DFT results

KGd3O2NBr3 (Fmmm) by r2SCAN+rVV10 => net magnetization 0.00 μ_B/atom
Ni3Nb7O20 (Amm2) by r2SCAN => D_calc 5.59 g/cm^3, energy above the convex hull of competing phases 35 meV per atom, cohesive energy (E_coh) 6.41 eV per atom
NiTi(PO4)2 (Pnnm) by r2SCAN+U (remark: the magnetic order is undecided) => net magnetization 0.00 μ_B/atom
Mg2P2Se6 (R-3) by HSE06 => volume per atom 26.9 Å³ per atom; vs expt.: volume = 23.91 Å³/atom (diffraction)